Calculated properties

HSE06@PBE run on In₂Ga₂As₃P (space group No. 42), in-plane biaxial strain of -1%, (010)-oriented, i.e. {100} in the tetragonal setting finished: computed largest Eg near the Fermi energy = 0.823 eV, computed energy separation between the highest filled and lowest empty states = 0.823 eV
HSE06@PBE run on ZrSnS₂Se₂ (space group No. 156), neutral antisite Zr on the Sn sublattice, periodic cell with 24 atoms finished: computed largest Eg near the Fermi energy = 0.788 eV, computed energy separation between the highest filled and lowest empty states = 0.788 eV
TPSS run on ordered CdSe₀.₂₅Te₀.₇₅ (space group No. 156) finished: computed largest Eg near the Fermi energy = 0.623 eV, computed energy separation between the highest filled and lowest empty states = 0.623 eV
SCAN run on Ge₂SiN₄ (space group No. 122) finished: computed largest Eg near the Fermi energy = 3.118 eV, computed energy separation between the highest filled and lowest empty states = 3.118 eV
rSCAN run on Al₂GaP₃ (space group No. 156) finished: computed largest Eg near the Fermi energy = 1.923 eV, computed energy separation between the highest filled and lowest empty states = 1.923 eV
r2SCAN run on WS₂, Te substituting for S in a sheet, site fraction 1/24 finished: computed largest Eg near the Fermi energy = 2.035 eV, computed energy separation between the highest filled and lowest empty states = 2.035 eV
PBEsol+D3(BJ) run on ordered Ga₀.₇₅Al₀.₂₅N (space group No. 6), neutral O interstitial defect, periodic cell with 32 atoms finished: computed largest Eg near the Fermi energy = 2.409 eV, computed energy separation between the highest filled and lowest empty states = 2.409 eV; vs observed: Ga0.75Al0.25N (alloy): optical gap 4.2 eV (film, nanostructure, 10 K, approximate absorption edge, waveguide layer in GaN quantum dot heterostructure, photoluminescence excitation)
PBE run on ordered AlAs₀.₇₅P₀.₂₅ (space group No. 215) finished: computed largest Eg near the Fermi energy = 1.344 eV, computed energy separation between the highest filled and lowest empty states = 1.344 eV
HSE06 run on Ca₂GeO₄ (space group No. 14), Cl substituting for O (site 2 of 4), site fraction 1/16 finished: computed largest Eg near the Fermi energy = 2.262 eV, computed energy separation between the highest filled and lowest empty states = 1.684 eV, M_tot per cell = 1 μB, maximum site-projected spin moment = 0.137 μB
PBE run on Cs4SnS4 (space group P-43m), Cl substituting for S, 1 in 16 finished: computed largest Eg near the Fermi energy = 0.934 eV, computed energy separation between the highest filled and lowest empty states = 0.509 eV
r²SCAN+D4 run on LiGaSe2 (space group P-4m2), Cd substituting for Li, 1 in 8 finished: computed largest Eg near the Fermi energy = 1.603 eV, computed energy separation between the highest filled and lowest empty states = 0.000 eV; vs observed: undoped LiGaSe2 (Pna21): band gap 3.57 eV
HSEsol run on ordered Ga₀.₂₅Al₀.₇₅N (space group No. 6), C substituting for N (site 2 of 4), site fraction 1/16 finished: computed largest Eg near the Fermi energy = 3.057 eV, computed energy separation between the highest filled and lowest empty states = 1.219 eV, M_tot per cell = 1 μB, maximum site-projected spin moment = 0.334 μB; vs observed: Ga0.25Al0.75N (alloy, wurtzite, P63mc): band gap 5.25 eV (film, 300 K, deep-UV photoluminescence)
HSE06@PBE run on BiF₅ (space group No. 87), neutral F vacancy (1-fold site), periodic cell with 24 atoms finished: computed largest Eg near the Fermi energy = 3.441 eV, computed energy separation between the highest filled and lowest empty states = 1.482 eV, M_tot per cell = 1 μB, maximum site-projected spin moment = 0.212 μB
r2SCAN run on defect chalcopyrite HgGa₂Se₄, S substituting for Se, site fraction 1/20 finished: computed largest Eg near the Fermi energy = 1.416 eV, computed energy separation between the highest filled and lowest empty states = 1.416 eV; vs observed: undoped HgGa2Se4 (I-4): band gap 1.95 eV
PBE run on Na₂AgIn₃S₆ (space group No. 12) finished: computed largest Eg near the Fermi energy = 0.891 eV, computed energy separation between the highest filled and lowest empty states = 0.891 eV
rev-vdW-DF2 run on ordered In₀.₂₅Ga₀.₇₅S (space group No. 156), As substituting for S (site 2 of 4), site fraction 1/16 (remark: doubtful: the moment doesn't fit the electron count, so bands are partly filled on this k-mesh) finished: computed largest Eg near the Fermi energy = 0.567 eV, computed energy separation between the highest filled and lowest empty states = 0.000 eV
HSE06 run on Cd3SeTe2 (space group Cm), As substituting for Se, 1 in 5 finished: computed largest Eg near the Fermi energy = 0.888 eV, computed energy separation between the highest filled and lowest empty states = 0.075 eV, maximum site-projected spin moment = 0.164 μB
PBE0@PBE run on InGaO3 (space group Cm), neutral Ga-on-In antisite (6-fold site), 30-atom cell finished: computed largest Eg near the Fermi energy = 3.589 eV, computed energy separation between the highest filled and lowest empty states = 3.589 eV; vs observed: undoped InGaO3 (β-Ga2O3 type, C2/m): band gap 3.3 eV (approximate)
HSE06@PBE run on Si₆C₅Ge (space group No. 157) finished: computed largest Eg near the Fermi energy = 2.322 eV, computed energy separation between the highest filled and lowest empty states = 2.322 eV
LDA run on TiSnS₄ (space group No. 156), neutral Ti vacancy, periodic cell with 24 atoms (remark: doubtful: the moment doesn't fit the electron count, so bands are partly filled on this k-mesh) finished: computed largest Eg near the Fermi energy = 0.223 eV, computed energy separation between the highest filled and lowest empty states = 0.000 eV
PBE+D3(BJ) run on ordered AlSe₀.₅S₀.₅ (space group No. 187), neutral antisite S on the Al sublattice (next to 1 Al and 3 Se), periodic cell with 72 atoms (remark: doubtful: the moment doesn't fit the electron count, so bands are partly filled on this k-mesh) finished: computed largest Eg near the Fermi energy = 0.965 eV, computed energy separation between the highest filled and lowest empty states = 0.000 eV
PBE+D3 run on GeSi₂O₆ (space group No. 5), neutral Ge vacancy, periodic cell with 36 atoms finished: computed largest Eg near the Fermi energy = 3.402 eV, computed energy separation between the highest filled and lowest empty states = 0.329 eV
HSE06@PBE run on AlGa3P4 (space group P-42m), under +2.4% of biaxial strain in the (001) plane finished: computed largest Eg near the Fermi energy = 1.898 eV, computed energy separation between the highest filled and lowest empty states = 1.898 eV
rVV10 run on CdSbS₂Br (space group No. 12) finished: computed largest Eg near the Fermi energy = 1.501 eV, computed energy separation between the highest filled and lowest empty states = 1.501 eV